First-principles data

DFT-PBEsol gives TlHg2LiTe4 in #1 a V/N of 34 Å³ per atom. DFT-PBEsol predicts that BiGaPt2Zr2 in #122 (+1% biaxial strain parallel to (110)) has a V/N of 21 Å³ per atom. rev-vdW-DF2 predicts that SnV2ZrSe8 in #164 (spin-polarized, FM) has a V/N of 23 Å³ per atom. SevenNet-l3i5 (machine-learned potential) gives Ga2Fe6N in #123 (+2.4% biaxial strain parallel to (001)) a V/N of 11 Å³ per atom. MACE-MPA-0 (machine-learned potential) gives Zr3NiLiCuAl3 in P-62c a V/N of 17 Å³ per atom. DFT-PBEsol gives barium dititanate (BaTi2O5) in #62 a V/N of 14 Å³ per atom. In the lab, BaTi2O5 (C2) shows a volume of 12.70 Å³/atom (293 K, diffraction). rev-vdW-DF2 predicts that Pt3TcO6 in #65 (-3% biaxial strain parallel to (010)) has a V/N of 11 Å³ per atom. r²SCAN+D3(BJ) predicts that ReVMo2S8 in #44 (+2.4% biaxial strain parallel to (010)) has a V/N of 18 Å³ per atom. MACE-MPA-0 (machine-learned potential) predicts that Sr2In6Ge in P-3m1 has a V/N of 28 Å³ per atom. hybrid DFT (HSE06) predicts that Heusler InCo2Fe in #225 has a V/N of 14 Å³ per atom. In experiments on it, the volume is 11.67 Å³/atom (diffraction). DFT (r2SCAN) gives tetragonal strontium stannate in #140 (3 GPa) a V/N of 13 Å³ per atom. In experiments on SrSnO3 (Pnma) at ambient pressure, the volume is 13.07 Å³/atom (diffraction). r²SCAN+rVV10 predicts that SrAsH in #160 (-0.75% biaxial strain parallel to (0001)) has a V/N of 22 Å³ per atom. DFT-PBEsol gives stannite-type InMn2CuSe4 a V/N of 23 Å³ per atom. MACE-MPA-0 (machine-learned potential) predicts that In2Sr3O6 in #139 (+0.75% biaxial strain parallel to (001)) has a V/N of 17 Å³ per atom. DFT-PBEsol predicts that V2CrB6 in P6/mmm has a V/N of 8 Å³ per atom. DFT (r2SCAN) predicts that Ge7Si4C3 in #160 has a V/N of 17 Å³ per atom.